KH3Cu2P2O8F2 (space group No. 12), neutral phosphorus monovacancy (VP), calculated in a cell of 36 atoms by DFT (r2SCAN) → computed largest energy gap near the Fermi level 2.510 eV, computed HOMO-LUMO energy gap ΔE_HL 0.332 eV
Cu2CoSiO5 (space group No. 12), substitutional iron on the cobalt site (FeCo), 1-in-4 replacement by hybrid DFT (HSE06) (remark: doubtful: the run may have ended in a false, metastable or unconverged electronic or spin state) → computed largest energy gap near the Fermi level 1.554 eV, computed HOMO-LUMO energy gap ΔE_HL 1.331 eV, net μ_spin per cell 13 μ_B
AgCu2PS4 (space group No. 31), substitutional tellurium on the sulfur site (TeS) (site 2 of 3), 1-in-16 replacement by hybrid DFT (HSE06) → computed largest energy gap near the Fermi level 2.278 eV, computed HOMO-LUMO energy gap ΔE_HL 2.278 eV
Nb-Ir-Ga-Bi compound Nb2Ir2GaBi (space group No. 43), substitutional ruthenium on the iridium site (RuIr), 1-in-8 replacement by r²SCAN+SOC → computed largest energy gap near the Fermi level 0.569 eV, computed HOMO-LUMO energy gap ΔE_HL 0.000 eV
potassium thallium lead bromide (KTlPb2Br6) (space group No. 146) by hybrid DFT (HSE06) → computed largest energy gap near the Fermi level 3.178 eV, computed HOMO-LUMO energy gap ΔE_HL 3.178 eV
sodium magnesium bismuth oxide (Na3Mg2BiO6) (space group No. 12) by DFT (r2SCAN) → computed largest energy gap near the Fermi level 2.993 eV, computed HOMO-LUMO energy gap ΔE_HL 2.617 eV
Th-Pd-Pb compound ThPdPb (space group No. 216), substitutional cobalt on the palladium site (CoPd), 1-in-8 replacement by r²SCAN+rVV10 → computed largest energy gap near the Fermi level 0.421 eV, computed HOMO-LUMO energy gap ΔE_HL 0.000 eV
bismuth telluride, atomically thin sheet by HSE12 → computed largest energy gap near the Fermi level 1.843 eV, computed HOMO-LUMO energy gap ΔE_HL 1.843 eV
zinc-blende indium antimonide, substitutional aluminum on the indium site (AlIn), 1-in-16 replacement by r²SCANh → computed largest energy gap near the Fermi level 0.598 eV, computed HOMO-LUMO energy gap ΔE_HL 0.598 eV [experimental value: undoped InSb (sphalerite, F-43m): band gap 0.18 eV (at Γ)]
stibnite antimony trisulfide, substitutional selenium on the sulfur site (SeS) (2-fold site), 1-in-24 replacement by DD-r²SCANH → computed largest energy gap near the Fermi level 1.887 eV, computed HOMO-LUMO energy gap ΔE_HL 1.887 eV [experimental value: undoped Sb2S3 (antimonite, Pnma): band gap 1.7 eV]
Sb2OSSe (space group No. 12), neutral sulfur monovacancy (VS), calculated in a cell of 30 atoms by B1WC → computed largest energy gap near the Fermi level 1.396 eV, computed HOMO-LUMO energy gap ΔE_HL 1.396 eV
Be3Zn3SeTe5 (space group No. 156) by DD-r²SCANH → computed largest energy gap near the Fermi level 2.201 eV, computed HOMO-LUMO energy gap ΔE_HL 2.201 eV
reidite (zirconium silicate) by hybrid DFT (HSE06) → computed largest energy gap near the Fermi level 6.038 eV, computed HOMO-LUMO energy gap ΔE_HL 6.038 eV [experimental value: ZrSiO4 (I41/amd): band gap 7.1 eV (estimate from synchrotron-excited luminescence spectra)]
Ga2SSe2 (space group Cc), neutral Se vacancy (site 1 of 2), 30-atom cell by B3LYP → computed largest energy gap near the Fermi level 2.601 eV, computed HOMO-LUMO energy gap ΔE_HL 2.601 eV
lanthanum tantalum niobium oxide (La2TaNbO8) (space group No. 5), neutral argon interstitial (Ar(i)), calculated in a cell of 24 atoms by DFT (r2SCAN) → computed largest energy gap near the Fermi level 3.790 eV, computed HOMO-LUMO energy gap ΔE_HL 3.790 eV
InAl3PAs3 (space group No. 6), substitutional selenium on the phosphorus site (SeP) (site 2 of 2), 1-in-4 replacement by DFT (LDA) → computed largest energy gap near the Fermi level 1.064 eV, computed HOMO-LUMO energy gap ΔE_HL 0.000 eV
francium potassium chromium oxide (FrK2CrO4) (space group No. 121), neutral chromium monovacancy (VCr), calculated in a cell of 32 atoms by hybrid DFT (HSE06) → computed largest energy gap near the Fermi level 0.317 eV, computed HOMO-LUMO energy gap ΔE_HL 0.317 eV, net μ_spin per cell 2 μ_B, maximum local spin moment 0.382 μ_B
cubic TiS2 (space group Fd-3m), La substituting for Ti, 1 in 16 by hybrid DFT (HSE06) → computed largest energy gap near the Fermi level 0.272 eV, computed HOMO-LUMO energy gap ΔE_HL 0.000 eV [experimental value: undoped TiS2 (P-3m1): band gap 0.2 eV (approximate, degenerate semiconductor)]
RuCd2C6N6 (space group No. 162), substitutional selenium on the nitrogen site (SeN), 1-in-18 replacement by DD-RSH-CAM (remark: doubtful) → computed largest energy gap near the Fermi level 2.984 eV
CaNi2P2O8 (space group No. 148), neutral calcium monovacancy (VCa), calculated in a cell of 52 atoms by DFT-PBEsol (remark: doubtful: the moment doesn't fit the electron count, so bands are partly filled on this k-mesh) → computed largest energy gap near the Fermi level 0.672 eV, computed HOMO-LUMO energy gap ΔE_HL 0.000 eV
cadmium metastannate (space group No. 161), neutral tin-on-cadmium antisite defect (SnCd), calculated in a cell of 40 atoms by HSEsol → computed largest energy gap near the Fermi level 1.503 eV, computed HOMO-LUMO energy gap ΔE_HL 1.028 eV [experimental value: undoped CdSnO3 (Pnma): band gap 3.0 eV (powder)]
ordered GaTe0.25Se0.75 (space group No. 31), substitutional aluminum on the gallium site (AlGa) (site 3 of 4), 1-in-16 replacement by HSE06+D3(BJ) → computed largest energy gap near the Fermi level 1.442 eV, computed HOMO-LUMO energy gap ΔE_HL 1.442 eV
InGa3Al4Se8 (space group P3m1) by r²SCAN+rVV10 → computed largest energy gap near the Fermi level 1.034 eV, computed HOMO-LUMO energy gap ΔE_HL 1.034 eV
ordered ZnS0.375Se0.625 (space group No. 160), substitutional phosphorus on the sulfur site (PS) (site 2 of 3), 1-in-9 replacement by DFT (LDA) → computed largest energy gap near the Fermi level 1.061 eV, computed HOMO-LUMO energy gap ΔE_HL 0.000 eV
4H-tin disulfide, substitutional gold on the tin site (AuSn), 1-in-18 replacement by HISS (remark: doubtful) → computed largest energy gap near the Fermi level 1.403 eV [experimental value: undoped SnS2 (4-layer polytype, P63mc): band gap 2.22 eV (optical absorption)]
Ge4SSe3 (space group Pm) by hybrid DFT (HSE06) → computed largest energy gap near the Fermi level 1.468 eV, computed HOMO-LUMO energy gap ΔE_HL 1.468 eV [experimental value: GeS0.25Se0.75 (alloy, Pnma): band gap 1.27 eV (nanostructure, diffuse reflectance)]
indium aluminum nitride (In6AlN7) (space group No. 160) by r²SCAN0 → computed largest energy gap near the Fermi level 1.749 eV, computed HOMO-LUMO energy gap ΔE_HL 1.749 eV
beryllium diphosphide (space group No. 15), substitutional rhodium on the phosphorus site (RhP) (site 1 of 5), 1-in-16 replacement by DD-RSH-CAM → computed largest energy gap near the Fermi level 1.574 eV, computed HOMO-LUMO energy gap ΔE_HL 1.574 eV
HfO2 (space group P42/nmc), Co substituting for Hf, 6.25% Co by HISS → computed largest energy gap near the Fermi level 3.368 eV, computed HOMO-LUMO energy gap ΔE_HL 3.368 eV, net μ_spin per cell 5 μ_B, maximum local spin moment 3.343 μ_B [experimental value: undoped HfO2 (P21/c): band gap 5.9 eV]
AlB6N7 (space group No. 5) by mBEEF → computed largest energy gap near the Fermi level 4.646 eV, computed HOMO-LUMO energy gap ΔE_HL 4.646 eV
magnesium silver titanium selenide (MgAg2TiSe4) (space group No. 82), neutral silver-on-titanium antisite defect (AgTi), calculated in a cell of 32 atoms by DFT-PBEsol → computed largest energy gap near the Fermi level 0.611 eV, computed HOMO-LUMO energy gap ΔE_HL 0.000 eV
germanium disulfide (space group No. 137) by GW (G0W0 from PBEsol) → computed largest energy gap near the Fermi level 2.459 eV, computed HOMO-LUMO energy gap ΔE_HL 2.459 eV [experimental value: GeS2 (amorphous): optical gap 3.07 eV (298 K, Tauc gap)]